DFT-PBEsol gives SrSnN2 in I-42d (remark: doubtful: the cell is unstable against strain in DFT) a C11 of 226.7 GPa, a C12 of 66.18 GPa, a C13 of 67.90 GPa, a C33 of 75.12 GPa and a C44 of 48.83 GPa. DFT (LDA) predicts that Ag5Al in P4/mmm (-0.75% uniaxial strain along [100]) has an atomic volume of 15.8 Å^3/atom. DFT-PBEsol gives SrCaMgAsSb in Cmc2_1 a Hill-averaged shear modulus GH of 24.67 GPa, a Hill-averaged Young's modulus of 61.40 GPa, a Hill-averaged Poisson ratio of 0.244, a polycrystalline longitudinal sound velocity of 4.250 km s⁻¹ and a shear sound speed (polycrystalline) of 2.472 km s⁻¹. M06-HF gives epsilon-InSe in P-6m2 (-3% uniaxial strain along [0001]) a theoretical electronic band gap of 5.63 eV. In experiments on unstrained InSe (P-6m2), the band gap is 1.31 eV (4 K, near-band-edge photoluminescence peak). PBEsol+D3 predicts that In2PAs in R3m (+1% biaxial strain in the (0001) plane) has an atomic volume of 27.2 Å^3/atom. DFT-HSE06 gives Al3B2N4Sb in R3m a formation energy from the elements of -0.66 eV per atom. rVV10 gives Lu2N in R-3m (on the lattice of Sc2N) a density of states N(E) averaged over approximately EF ± 0.2 eV of 0.550 states/eV per atom and an average band velocity magnitude at EF of 4.131 10⁵ m/s. r2SCAN+rVV10 predicts that SnGe3Si in Imm2 has an atomic volume of 24.2 Å^3/atom.